hexagonal ReB₂ was studied in GGA-PBE, where its volume equals 9.2 Å³ per atom. When it is measured, the volume is 9.08 Å³/atom (diffraction).